Calculated properties

## AlTi4C2As (P-6m2, no. 187)
MACE-MPA-0 (machine-learned potential) results
formation energy: -0.83 eV atom⁻¹

## Co3Nb3GeSi2 (P-6, no. 174)
AM05 results
formation energy: -0.64 eV atom⁻¹

## SrCo2ZrO6 (strontium cobalt zirconium oxide) (P4/mmm, no. 123)
PBEsol results
formation energy: -2.01 eV atom⁻¹

## W4BTe (I-4m2)
PBE results
formation energy: 1.21 eV atom⁻¹

## rhombohedral barium metatitanate (R3m, no. 160)
MACE-MPA-0 (machine-learned potential) results
formation energy: -3.23 eV atom⁻¹
experiment: BaTiO3 (tetragonal, P4mm): formation enthalpy -1641 kJ/mol

## PbAl2TiO6 (lead aluminum titanium oxide) (R32, no. 155)
SevenNet-0 (machine-learned potential) results
formation energy: -2.40 eV atom⁻¹

## intermetallic CaHfAg2Sn4 (P4/mmm, no. 123)
PET-OMat-S (machine-learned potential) results
formation energy: -0.26 eV atom⁻¹

## α-quartz GeO2 (P3221)
r²SCAN results
remark: doubtful: it includes the strain energy of another functional's geometry
formation energy: -1.74 eV atom⁻¹
experiment: formation enthalpy -132.3 kcal/mol (hexagonal, α-quartz type, 298 K)

## ScAgSe2 (P212121)
r²SCAN results
formation energy: -1.27 eV atom⁻¹

## Ba2SnMnO6 (barium tin manganese oxide) (P4/mmm, no. 123)
BLYP results
remark: not the ground state; doubtful: it includes the strain energy of another functional's geometry
formation energy: -2.24 eV atom⁻¹

## AsCuS2 (P3m1)
SCAN results
formation energy: -0.20 eV atom⁻¹

## Ga5AlAs6 (gallium aluminum arsenide) (R3, no. 146)
PET-MAD-S 1.6 (machine-learned potential) results
formation energy: -0.46 eV atom⁻¹

## Pb2ZrGeO6 (Amm2), Amm2 order with 50% unlike pairs
PBE+D3(BJ) results
formation energy: -1.97 eV atom⁻¹

## CdBe3S2Te2 (R3m, no. 160)
PBE results
formation energy: -0.52 eV atom⁻¹

## SiC (P63mc)
r²SCAN results
formation energy: -0.36 eV atom⁻¹
experiment: SiC (phase not stated): formation enthalpy -65.3 kJ/mol (298 K, marked uncertain)

## ScP2S4Br (P4/mmm, no. 123)
PET-MAD-S 1.6 (machine-learned potential) results
formation energy: -0.56 eV atom⁻¹

## Cd3SnSe3Te (P4mm, no. 99)
LDA results
formation energy: -0.38 eV atom⁻¹

## HfTa2C2Si (P-3m1)
PBEsol results
formation energy: -0.64 eV atom⁻¹

## willemite-II trisilicon tetranitride (I-43d, no. 220)
PET-OMat-S (machine-learned potential) results
formation energy: -1.07 eV atom⁻¹
experiment: Si3N4 (P63): formation enthalpy -1.226 eV/atom (powder, 298.15 K, fluorine combustion calorimetry)

## TiWSi4 (titanium tungsten silicide) (F222, no. 22)
PBE results
remark: doubtful: it includes the strain energy of another functional's geometry
formation energy: -0.41 eV atom⁻¹

## intermetallic AgAuCuBi (P3m1, no. 156)
PBEsol results
formation energy: 0.27 eV atom⁻¹

## Sn4Si3C (P3m1, no. 156)
PBEsol results
formation energy: 0.62 eV atom⁻¹

## YSc2AlN4 (yttrium scandium aluminum nitride) (Fmmm, no. 69)
WC results
remark: doubtful: it includes the strain energy of another functional's geometry
formation energy: -1.91 eV atom⁻¹

## Ru2PtNiSi4 (ruthenium platinum nickel silicide) (Pm, no. 6)
SCAN results
remark: doubtful: it includes the strain energy of another functional's geometry
formation energy: -0.65 eV atom⁻¹

## NbTiO4 (niobium titanium oxide) (P4/mmm, no. 123)
PBEsol results
formation energy: -2.72 eV atom⁻¹

## ordered Ge0.5Si0.5C (P-6m2, no. 187)
LDA results
formation energy: 0.65 eV atom⁻¹

## WNb2VO8 (tungsten niobium vanadium oxide) (Pmmm, no. 47)
PBEsol results
remark: doubtful: it includes the strain energy of another functional's geometry
formation energy: -2.38 eV atom⁻¹

## ordered InSe0.75S0.25, isolated sheet
LAK results
remark: doubtful: it includes the strain energy of another functional's geometry
formation energy: -0.72 eV atom⁻¹

## W2NbC3 (tungsten niobium carbide) (P-3m1, no. 164)
MACE-MPA-0 (machine-learned potential) results
formation energy: -0.04 eV atom⁻¹

## CaCs2H2Cl2 (P4/mmm, no. 123)
r²SCAN+D3(BJ) results
remark: doubtful: it includes the strain energy of another functional's geometry
formation energy: -1.51 eV atom⁻¹

## Ge2SbInS5 (P3m1, no. 156)
PBE results
remark: doubtful: it includes the strain energy of another functional's geometry
formation energy: -0.29 eV atom⁻¹

## CaAl2ZrO6 (calcium aluminum zirconium oxide) (R32, no. 155)
LDA results
remark: doubtful: it includes the strain energy of another functional's geometry
formation energy: -3.44 eV atom⁻¹